Simulation summary

## tetragonal thallium yttrium oxide (TlYO) (P4/nmm)
r²SCAN+rVV10 results
E_form: -2.3 eV per atom

## orthorhombic Ir2La3C2I2 (Immm)
r²SCAN+rVV10 results
magnetic moment: 0.0 μB/atom

## monoclinic rubidium iron sulfide (RbFeS2) (C2/c)
r²SCAN+rVV10 results
hole effective mass in the heaviest direction: 5.46 m₀
VB1–VB2 splitting at the VBM: 0.31 eV
minimum CB to CB+1 separation ΔE_min around the CBM: 0.05 eV
closest approach in energy of the top valence band to the next lower band around the VBM: 0.20 eV

## CaPdCu2Be2 (Cmmm)
DFT-r2SCAN results
E_form: -0.3 eV per atom

## tetragonal strontium tungsten nitride (Sr3WN4) (P-421c)
DFT-r2SCAN results
density: 6.02 g cm⁻³
energy above the lowest-energy combination of other phases: 139 meV/atom
cohesive energy per atom: 5.11 eV per atom

## HfSiS (P4/nmm)
DFT-r2SCAN results
lowest principal resistivity ρ_min at room temperature (phonon scattering only): 12.13 μΩ-cm
resistivity anisotropy ρ_max/ρ_min: 6.67
Ziman resistivity ρe-ph at T = 77 K (r²SCAN): 1.62 μΩ-cm
r2SCAN relative temperature coefficient of the electron-phonon resistivity, d(ln ρ)/dT, at room temperature: 0.41 % per K
τ_Drude (300 K, r2SCAN): 37.3 fs
plasma energy ħω_p (r2SCAN): 2.78 eV

## monoclinic Ga2InAsP2 (Cm)
r²SCAN+rVV10 results
mean effective mass m* of the heavier charge carrier: 0.37 m₀

## LiAlSi2N4 (Cmc21)
DFT-r2SCAN results
E_form: -1.3 eV per atom

## trigonal PbCaSb2Br4 (P3m1)
r²SCAN+rVV10 results
hole effective mass in the heaviest direction: 11.12 m₀
VB1–VB2 splitting at the VBM: 0.35 eV
minimum CB to CB+1 separation ΔE_min around the CBM: 0.44 eV
closest approach in energy of the top valence band to the next lower band around the VBM: 0.31 eV
electron effective mass averaged in the layer plane: 0.25 m₀

## KLiSiF6 (P312)
DFT-r2SCAN results
average volume per atom: 14 A^3/atom

## Be7NbO9F (P2)
DFT (LDA) results
density: 3.76 g cm⁻³

## orthorhombic intermetallic Li2IrAu (Imm2)
DFT-r2SCAN results
density: 11.82 g cm⁻³
density of states at the Fermi level: 0.349 per eV per atom

## orthorhombic zirconium niobium silicide (ZrNbSi) (Pnma)
r²SCAN, from the optical spectrum results
ħω_p (Drude): 3.01 eV

## rhombohedral cesium tin bromide (CsSnBr3) (R-3c)
r²SCAN+rVV10 results
average volume per atom: 38 A^3/atom

## LiTlMg2Te3 (P3m1)
G0W0 with the Wannier-Mott model (from r²SCAN) results
lowest zero-momentum exciton energy EX (G0W0/BSE): 3.25 eV

## monoclinic TeO2 (P21/c)
r²SCAN+D4 results
remark: without LO-TO splitting
ω_max(Γ): 782 cm⁻¹
experiment: TeO2 (P41212): highest zone-centre phonon 786 cm⁻¹ (at 85 K, by Raman scattering, on a single crystal)

## orthorhombic sodium barium germanide (NaBa3Ge4) (Pmm2)
DFT-r2SCAN results
E_form: -0.6 eV per atom

## tetragonal Ca2Ge2Bi (P4/mbm)
DFT-PBEsol results
magnetic moment: 0.0 μB/atom

## BaMoOsP2 (I-4m2)
isotropic Eliashberg theory in PBEsol results
isotropic Migdal–Eliashberg critical temperature: 2.0 K

## YPdSi3 (I4mm)
DFT-r2SCAN results
r2SCAN logarithmically averaged phonon energy ħω_log: 14.1 meV
clean-limit London penetration depth (r2SCAN): 51 nm
coherence length ξ of the defect-free superconductor calculated with the r2SCAN functional: 77 nm
superconducting gap variation over the Fermi surface (r2SCAN): 60 %
λep⟨(ħω)²⟩ with the r²SCAN functional: 369 meV²

## monoclinic ordered LiSb0.5As0.5 (P21/c)
DFT-r2SCAN results
calculated bandgap energy: 0.5 eV

## Y2Ru2I (R-3m)
DFT-r2SCAN results
remark: the magnetic order is undecided
largest site-resolved magnetic moment: 0.61 μ_B
magnetisation μ0M: 0.11 T
magnitude of the spin polarization at the Fermi level: 8 %
energy gain of the FM state over the most stable alternative spin configuration: 0.0 meV per magnetic atom

## cubic scandium copper nitride (Sc3CuN) (Pm-3m)
r²SCAN+rVV10 results
field-gradient asymmetry (Vxx − Vyy)/Vzz at the Sc nucleus: 0.00
absolute value of CQ for ⁴⁵Sc: 41.98 MHz

## orthorhombic iron telluride (FeTe) (Amm2)
r²SCAN, from the Fermi surface results
⟨ħω_p⟩: 1.66 eV